Calculated properties

r2SCAN gives CoPd (space group Pm-3m) a mean atomic volume of 13.8 Å^3/atom. PBE+D3 predicts that wurtzite GaN (space group P63mc) has a mean atomic volume of 12.0 Å^3/atom. Experimentally, it has a volume of 11.52 Å³/atom (diffraction). MEAM (force field) gives Co7Cu3 (space group #38) a mean atomic volume of 11.4 Å^3/atom. PBE+D3(BJ) predicts that Sb (space group #221) has a mean atomic volume of 28.6 Å^3/atom. When it is measured, the volume is 31.55 Å³/atom (diffraction).